Computed values

When C40 niobium disilicide in P6_222 is calculated with MACE-MPA-0 (machine-learned potential), the volume is 15 Å³/atom. Experimentally, it has a volume of 14.60 Å³/atom (diffraction).

We ran PET-OMat-S (machine-learned potential) on KEuHfWO6 in F-43m and found that its volume is 14 Å³/atom.

When pyrophanite (TiMnO3) in R-3 is calculated with DFT (PBE) (remark: not the ground state), the volume is 11 Å³/atom. When it is measured, the volume is 10.89 Å³/atom (diffraction).

When Ga5Al3Se8 in P3m1 is calculated with PBE+D3(BJ), the volume is 25 Å³/atom.

We ran PBE+D3(BJ) on Ti2SSe3 in P3m1 and found that its volume is 20 Å³/atom.

We ran WC on Fe (iron) in Fm-3m (remark: doubtful) and found that its volume is 10 Å³/atom. Measurements on it find a volume of 11.58 Å³/atom (diffraction).

We ran DFT (PBEsol) on TiWO5 in Pm (under an applied pressure of 2.5 GPa) and found that its volume is 12 Å³/atom.

We ran DFT (LDA) on PbMgSeTe in P3m1 (at 4.5 GPa) and found that its volume is 30 Å³/atom.

When ZrAgTeSe in R3m (under an applied pressure of 8 GPa) is calculated with DFT (LDA), the volume is 21 Å³/atom.

We ran DFT (PBEsol) on TiMo in Pm-3m and found that its volume is 15 Å³/atom.

When TiTaRu2 in P4/mmm (uniaxial [001] strain of -1%) is calculated with PET-OMat-S (machine-learned potential), the volume is 15 Å³/atom.

When InAg7O4 in C2/m (+2.25% (001) biaxial strain) is calculated with DFT (PBEsol), the volume is 18 Å³/atom.